compound	symmetry	case	functional	mean atomic volume [Å³/atom]	expt.
SnSi7Ge8	Pm	ε_biax = +2% in the (100) plane	GGA-PBEsol	22.6	-
Nb2AlNaO6	P4/mmm	at p = 10 GPa	GGA-PBE	12.1	-
Zr2BiNaO6	P4/mmm	-	GGA-PBEsol	13.8	-
rutile magnesium fluoride	P42/mnm	-	LDA	10.4	volume 10.87 Å³/atom (diffraction)
aluminum tantalate (AlTaO4)	I-4m2	ε_biax = -2% in the (001) plane	r²SCAN	11.2	unstrained AlTaO4 (C2/m): volume 11.73 Å³/atom (diffraction)
SnGe9Si6	P3m1	-	GGA-PBE	23.1	-
CdMgBr2I2	Pmm2	-	PET-OMat-S+D3(BJ) (machine-learned potential)	35.9	-
GaAlInScN4	Imma	ε_biax = -1.6% in the (010) plane	GGA-PBEsol	10.1	-